{"compound": "cubic PbF2", "method": "r²SCAN+rVV10", "formation energy [eV/atom]": -2.58, "experiment": "formation enthalpy = -676.13 kJ/mol (beta)"}
{"compound": "CsBa3GeCl3", "space_group": "Pmmm", "method": "HSEsol", "formation energy [eV/atom]": -1.77}
{"compound": "KIr2SbAs", "space_group": "P4/nmm", "method": "DFT (r2SCAN)", "net magnetization [μ_B/atom]": 0.00}
{"compound": "SrNbF7", "space_group": "P21/m", "method": "DFT (r2SCAN)", "volume [Å³/atom]": 13.1}
{"compound": "La6CoSi3", "space_group": "Immm", "method": "DFT (r2SCAN)", "formation energy [eV/atom]": -0.50}
{"compound": "WO3", "space_group": "Pnma", "method": "DFT-PBE", "density [g/cm^3]": 6.77, "E_compound − E_competing phases [meV per atom]": -52, "cohesive energy per atom [eV/atom]": 6.61, "experiment": "WO3 (P21/c): cohesive energy = 2439.8 kJ/mol (standard enthalpy of atomisation at 298 K); WO3 (γ, monoclinic, distorted ReO3 type, P21/c): density = 7.21 g/cm³ (295 K)"}
{"compound": "Ba2RhCuGe2", "space_group": "P21", "method": "DFT-PBE", "volume [Å³/atom]": 25.8}
{"compound": "Sc3B2N4", "space_group": "P-1", "method": "DFT (r2SCAN)", "formation energy [eV/atom]": -1.45}
{"compound": "CsNiCrCl6", "space_group": "F-43m", "method": "DFT-PBE", "maximum atomic magnetic moment μ_max [Bohr magnetons]": 2.83, "μ_0M_s [T]": 0.25, "energy of the lowest non-ferromagnetic order relative to the ferromagnetic state [meV per magnetic atom]": 39}
{"compound": "K4H3(BH4)", "space_group": "R3m", "method": "DFT (r2SCAN)", "electronic part of the relative permittivity at the r²SCAN level": 2.51}
{"compound": "cubic antiperovskite Mg3SbN", "method": "r²SCAN+rVV10", "shear elastic modulus [GPa]": 70, "Young modulus [GPa]": 166}
{"compound": "Li2LuYO4", "space_group": "P21/m", "method": "DFT-PBEsol", "PBEsol orientation-averaged coefficient of linear thermal expansion α at 300 K in the full quasiharmonic approximation [×10⁻⁶ K⁻¹]": 10.4, "fraction of the positive contribution to thermal expansion canceled by modes with negative Grüneisen parameters at 300 K (PBEsol) [%]": 0.0}
{"compound": "Cs2MnBr4", "space_group": "Pnma", "method": "r²SCAN+rVV10", "net magnetization [μ_B/atom]": 0.00}
{"compound": "CaBiF7", "space_group": "P21212", "method": "DFT (r2SCAN)", "ΔE for F2 release [eV per molecule]": 1.68, "first-stage gravimetric F2 release capacity [%]": 9.9}
{"compound": "YbGa2", "space_group": "P63/mmc", "method": "DFT-PBE", "formation energy [eV/atom]": -0.56}
{"compound": "NaCuZnS2", "space_group": "P3m1", "method": "DFT-PBE", "density [g/cm^3]": 3.81, "E_compound − E_competing phases [meV per atom]": 33, "cohesive energy per atom [eV/atom]": 3.08}
{"compound": "LaGdCu7", "space_group": "Cmc21", "method": "DFT-PBE", "net magnetization [μ_B/atom]": 0.00}
{"compound": "Ca4Ni2RuC5", "space_group": "C2/m", "method": "DFT (r2SCAN)", "remark": "the magnetic order is undecided", "net magnetization [μ_B/atom]": 0.02}
{"compound": "VMnCoAl", "space_group": "P42/mmc", "method": "DFT (r2SCAN)", "remark": "the magnetic order is undecided", "net magnetization [μ_B/atom]": 0.10}
{"compound": "Cu8B24S13", "space_group": "P1", "method": "r²SCANh", "calculated band gap [eV]": 1.88}
{"compound": "K2FeIO6", "space_group": "R-3m", "system": "transition: Néel", "method": "r²SCAN linear response", "mean-field Néel temperature T_N from linear-response theory [K]": 163, "θCW (linear response) [K]": -361}
{"compound": "Ag2BiTeI3", "space_group": "Cm", "method": "hybrid DFT (HSE06)", "calculated band gap [eV]": 1.51}
{"compound": "tetragonal CsAgCl2", "method": "HSEsol", "calculated band gap [eV]": 3.56, "experiment": "CsAgCl2 (Cmcm): optical gap = 4.38 eV (powder, indirect, microcrystals grown with NaCl additive (Na/Ag = 0.5), Tauc plot)"}
{"compound": "half-Heusler LuNiBi", "method": "DFT (r2SCAN)", "calculated minimum direct band gap [eV]": 0.49}
{"compound": "KI", "space_group": "Fm-3m", "method": "DFT-PBE", "volume [Å³/atom]": 46.3, "experiment": "volume = 44.09 Å³/atom (diffraction)"}
{"compound": "LiMnVCl6", "space_group": "P312", "method": "r²SCAN+U+rVV10", "density [g/cm^3]": 2.77, "E_compound − E_competing phases [meV per atom]": -1}
{"compound": "HgWF6", "space_group": "R-3", "method": "hybrid DFT (HSE06)", "calculated minimum direct band gap [eV]": 1.65}
{"compound": "NaAgI2", "space_group": "P4/mmm", "method": "hybrid DFT (HSE06)", "calculated band gap [eV]": 1.96}
{"compound": "TaNbCo4In2", "space_group": "R-3m", "method": "DFT (r2SCAN)", "frozen-geometry energy gain of ferromagnetic over antiparallel order [meV per magnetic atom]": 100.6, "change in ferromagnetic stabilization energy per 1% increase in volume [meV per magnetic atom]": -4.06, "excess volume ΔV/V of the FM configuration over the antiparallel configuration [%]": -1.20, "ratio of local moment magnitudes in the ferromagnetic state to those in the antiferromagnetic state": 0.89}
{"compound": "LaCu2Zn3", "space_group": "P6/mmm", "method": "DFT (r2SCAN)", "volume [Å³/atom]": 16.8}
{"compound": "Ba2PrBiO6", "space_group": "P21/c", "method": "DFT-PBE", "formation energy [eV/atom]": -2.32}
{"compound": "SmGaGe", "space_group": "I41md", "method": "DFT (r2SCAN)", "formation energy [eV/atom]": -0.79}